Calculated properties

HSE06 gives SnSe in I4mm a calculated smallest direct gap of 0.29 eV. Experimentally, SnSe (orthorhombic (GeS-type, Pnma)) has a smallest direct gap of 1.07 eV (single crystal, 20 K, photoreflectance). r2SCAN's bands fitted to HSE06's (with spin-orbit coupling) gives V₂SrO₆ in Pnma a HSE06 band gap of the underlying bands, including spin–orbit coupling of 4.32 eV. HSE06 predicts that α-ZnP₂O₆ has a calculated smallest direct gap of 7.13 eV. r2SCAN gives a Sc₆CAs₂(1 0 -2) slab in P2₁/c a work function φ of 3.32 eV.